DFT results

LC-ωPBE run on Sr2CdGe2OS6 in P-421m, on the r2SCAN structure finished: computed band gap = 8.80 eV [expt.: band gap 3.13 eV (powder, 295 K, diffuse reflectance)]